Calculated properties

Calculations on BaSrTi$_2$O$_6$ (space group Amm2) (-1.2% biaxial strain in the (001) plane) with DFT-PBEsol yield a unit-cell edge length a of 7.744 Å, a unit cell dimension b of 5.512 Å, a lattice parameter c of 5.634 Å, a crystallographic density D$_x$ of 5.755 g/cm3, a mean nearest-neighbour (NN) spacing of 2.057 Å and a minimum first-shell distance around O of 1.878 Å.

Experiment gives unstrained LaCuOSe (P4/nmm) a volume of 18.19 Å³/atom (diffraction). With r2SCAN+D3(BJ), we obtain for LaCuOSe (space group P4/nmm) (-2.4% biaxial strain in the (001) plane) an atomic volume of 17.4 Å^3/atom.

Measurements on GaAs (P63mc) find a highest zone-centre phonon of 267 cm⁻¹ (nanostructure, Raman scattering at room temperature). With Tersoff (force field), we obtain for wurtzite GaAs (-2.4% uniaxial strain along [1-100]) (remark: without LO-TO splitting) a highest-frequency Γ mode without LO–TO splitting of 355 cm^-1.

Calculations on RbAu3S2 (space group C2/m) with RPBE (remark: doubtful: it includes the strain energy of another functional's geometry) yield an enthalpy of formation of -0.26 eV/atom.

With DFT (LDA), we obtain for NaAgCl2 (space group P-3m1) (-1.5% biaxial strain in the (0001) plane) an energy difference ΔE with respect to the unstrained lattice of 1.020 meV/atom and a mean in-plane normal stress in the tension-positive convention of -0.508 GPa.

Calculations on Pb$_3$HfTi$_2$O$_9$ (space group P4mm) with DFT-PBE yield a unit-cell edge length a of 3.916 Å, a crystallographic density D$_x$ of 8.048 g/cm3 and a mean nearest-neighbour (NN) spacing of 2.034 Å.

With HSE06@PBE, we obtain for Sn$_6$S$_5$Se (space group P-3m1) a theoretical band gap E$_g$ of 0.16 eV.

With LDA (VWN), we obtain for MoAl3 (space group I4/mmm) a density of electronic states g(E) within roughly 0.2 eV on either side of the Fermi level of 0.767 states/eV per atom and a ⟨v$_F$⟩ of 3.082 10⁵ m/s.

With GFN1-xTB (tight binding), we obtain for TaW$_2$MoS$_8$ (space group Pmm2) an atomic volume of 17.0 Å^3/atom.

Calculations on GaAlNAs (space group Pmm2) with PBE+D3(BJ) yield an atomic volume of 16.2 Å^3/atom.

With DFT-PBEsol, we obtain for Ag$_2$Cu$_2$Al (space group I4mm) (-2.4% biaxial strain in the (001) plane, other dimensions held) a theoretical band gap E$_g$ of 0.00 eV.

With PET-OMAD-S (machine-learned potential), we obtain for HfTiRu$_2$O$_8$ (space group P2/m) an atomic volume of 10.9 Å^3/atom.